Computed values

[DD-RSH-CAM] HoCoO3 in Pnma, on the r2SCAN+U structure (remark: 4f levels left out): theoretical VBM–CBM gap = 4.64 eV
[DFT-PBEsol] rock-salt silver(I) chloride: compressional wave velocity v_p = 3.37 km/s, shear wave velocity = 1.15 km/s, θ_D = 138 K [experiment: longitudinal speed of sound 3.114 km/s (rock salt, 295 K, Hill average of single-crystal elastic constants, ultrasonic pulse), transverse speed of sound 1.206 km/s (rock salt, 300 K, Hill average of single-crystal constants, ultrasonic pulse), Debye temperature 183 K]
[DFT-PBE] monoclinic CDP in P2₁/m: unit-cell edge length a = 4.976 Å, b-axis length = 6.465 Å, length of lattice vector c = 8.166 Å, beta = 109.57 degrees [experiment: a = 7.907, b = 6.388, c = 4.888 Å (monoclinic, paraelectric room-temperature phase, 300 K, powder X-ray diffraction, on the paper's own axes)]
[rev-vdW-DF2] orthorhombic NGO in Pnma: formation energy = -2.81 eV/atom